Calculations on orthorhombic Sc6Al3GaN10 (#38) with DFT (PBE) yield a volume of 10.6 Å³ per atom.

With CHGNet 0.3.0 (machine-learned potential), we obtain for D022 VPd3 (#139) a volume of 14.8 Å³ per atom. Experiment gives VPd3 (I4/mmm) a volume of 14.34 Å³/atom (diffraction).

With MACE-MPA-0 (machine-learned potential), we obtain for orthorhombic TaMo (#65) a volume of 16.8 Å³ per atom.

With PET-MAD-S 1.6 (machine-learned potential), we obtain for BaS2 (C2/c) a volume of 29.8 Å³ per atom. Measurements on it find a volume of 29.04 Å³/atom (diffraction).

Calculations on tetragonal HfZrSi2O8 (#82) with DFT (PBEsol) yield a volume of 9.7 Å³ per atom.

With SevenNet-l3i5 (machine-learned potential), we obtain for tetragonal TiBrCl (#129) a volume of 23.2 Å³ per atom.

With PET-OMat-S (machine-learned potential), we obtain for monoclinic Hf2Ta3CN4 (#8) a volume of 11.3 Å³ per atom.

With SevenNet-l3i5 (machine-learned potential), we obtain for monoclinic SnSiO4 (#9) a volume of 21.9 Å³ per atom.

Calculations on monoclinic germanium monophosphide (GeP) (#12) with PET-OMat-S+D3(BJ) (machine-learned potential) yield a volume of 19.5 Å³ per atom. In the lab, it shows a volume of 20.75 Å³/atom (90 K, diffraction).

With DFT (PBE), we obtain for tetragonal MgZnO2 (#123) a volume of 9.9 Å³ per atom.

With MACE-MPA-0 (machine-learned potential), we obtain for AlBSb2 (P-4m2) a volume of 23.8 Å³ per atom.

With r2SCAN+rVV10, we obtain for titanium mononitride (TiN) a volume of 9.4 Å³ per atom. In experiments on it, the volume is 9.49 Å³/atom (diffraction).

With DFT (PBEsol), we obtain for rhombohedral Ga3Al2As4Sb (#160) a volume of 24.0 Å³ per atom.

With DFT (PBE), we obtain for trigonal RhRu2 (#164) a volume of 13.9 Å³ per atom.

With MACE-MPA-0 (machine-learned potential), we obtain for HYO2 (Pmn21) a volume of 11.8 Å³ per atom.

With DFT (PBE), we obtain for monoclinic Fe3Pt6Ni2Ag (#12) a volume of 14.3 Å³ per atom.

Calculations on PtS2 (P-3m1) with PET-OMat-S+D3(BJ) (machine-learned potential) yield a volume of 17.3 Å³ per atom. In the lab, PtS2 (P-3m1) shows a volume of 18.26 Å³/atom (diffraction).

Calculations on monoclinic Ga2AlSb2As (#8) with PET-OMAD-S (machine-learned potential) yield a volume of 26.6 Å³ per atom.

With DFT (PBEsol), we obtain for orthorhombic CdAl2S2O2 (#74) a volume of 14.2 Å³ per atom.

Calculations on monoclinic Hf2ZrS2Se4 (#8) with rVV10 yield a volume of 24.9 Å³ per atom.

With rVV10, we obtain for monoclinic ZrSnS4 (#10) a volume of 23.5 Å³ per atom.

Calculations on cubic CSn7 (#215) with r2SCAN meta-GGA yield a volume of 29.7 Å³ per atom.

Calculations on rhombohedral SnZnS2 (#160) with rev-vdW-DF2 yield a volume of 24.7 Å³ per atom.

Calculations on rhombohedral ScGeSbTe4 (#160) with DFT-LDA yield a volume of 28.5 Å³ per atom.

Calculations on orthorhombic Ga2AlP3 (#44) with r2SCAN meta-GGA yield a volume of 20.4 Å³ per atom.

With CHGNet 0.3.0 (machine-learned potential), we obtain for SrPbMgMoO6 (I-4) a volume of 13.0 Å³ per atom.

Calculations on orthorhombic Ga2HfZrP4F2 (#44) with DFT (PBEsol) yield a volume of 18.8 Å³ per atom.

Calculations on tetragonal Ag2Sb2TeSe3 (#139) with r2SCAN meta-GGA yield a volume of 24.6 Å³ per atom.

With r2SCAN meta-GGA, we obtain for ferroelectric LN (#161) a volume of 10.6 Å³ per atom. In the lab, it shows a volume of 10.62 Å³/atom (293 K, diffraction).

Calculations on cubic Mo12CoPtAl2 (#202) with DFT (PBE) yield a volume of 15.2 Å³ per atom.

Calculations on Sc2InGaO6 (P-3m1) with DFT (PBEsol) yield a volume of 12.2 Å³ per atom.

Calculations on orthorhombic Al5P3As2 (#44) with PET-MAD-S 1.6 (machine-learned potential) yield a volume of 21.5 Å³ per atom.